compound & space group & system & theory & remark & result & experiment \\
\hline
InTi2C MAX phase & - & under uniaxial strain of +1.5% in the [11-20] direction & DFT-PBEsol & - & unit-cell parameter c 13.99 Å; crystal density 6.239 g/cm^3; mean nearest-neighbour distance 2.326 Å; minimum distance from Ti to its nearest neighbors 2.102 Å; longest Ti bond length in the first coordination shell 2.120 Å; mean lateral strain ε_lat -0.283 % & unstrained InTi2C (P63/mmc): c = 14.06 Å (X-ray diffraction), density 6.19 g/cm³ (X-ray diffraction) \\
Ti2HfBaO7 & Imma & 8 GPa & r2SCAN+rVV10 & doubtful: the result may have an error that comes from the set-up or the analysis & conduction-band effective mass 0.92 m_0 & - \\
HgZn3S2Se2 & P3m1 & - & DFT-PBE & doubtful: the gap is so narrow that the bands may be crossed or inverted & calculated electronic band gap 0.14 eV & - \\
HfSi4C5 & I-4 & - & DFT-PBEsol & without LO-TO splitting & ω_max(Γ) 803 1/cm & - \\
WIrO5 & Amm2 & - & DFT-PBE & doubtful: it includes the strain energy of another functional's geometry & heat of formation -1.38 eV/atom & - \\
Si5C7 & Amm2 & 2 GPa & rev-vdW-DF2 & - & longest C bond length in the first coordination shell 1.759 Å; ΔV/V_0 -6.272 % & - \\
CuPt2Co5 & P3m1 & under biaxial strain of +0.5% in the (0001) plane & DFT-PBE & - & electronic density of states near the Fermi level (within about 0.2 eV) 0.880 states/eV per atom; spin polarization near the Fermi level -62.18 %; largest single-site spin moment (m_max) 1.871 μB & - \\
Mg4As2S & P4/mmm & - & MACE-MPA-0 (machine-learned potential) & - & lowest zone-center optical phonon frequency (negative if imaginary) 36.04 1/cm & - \\
NiCoTiSi6 & P3m1 & under +1.5% shear between [0001] and [11-20] & DFT-PBE & - & electronic density of states near the Fermi level (within about 0.2 eV) 0.260 states/eV per atom; energy difference ΔE with respect to the unstrained lattice 0.971 meV atom⁻¹; shear component of the stress tensor 1.462 GPa & - \\
Zn2HfSiO6 & R3 & - & DFT-PBEsol & - & crystal density 7.254 g/cm^3; mean nearest-neighbour distance 1.862 Å; a-axis lattice constant 5.053 Å; unit-cell parameter c 13.46 Å; average distance from the Si site to its 6 nearest neighbors 1.807 Å & - \\
4H-Cu & - & - & GFN1-xTB (tight binding) & - & V/N 14.0 Å³/atom & Cu (Fm-3m): volume 11.83 Å³/atom (diffraction) \\
Hf2Ba2P3Br3 & P-6m2 & - & DFT-PBEsol & - & crystal density 6.076 g/cm^3; mean nearest-neighbour distance 2.790 Å; a-axis lattice constant 6.922 Å; unit-cell parameter c 6.352 Å; average distance from the Br site to its 2 nearest neighbors 2.776 Å & - \\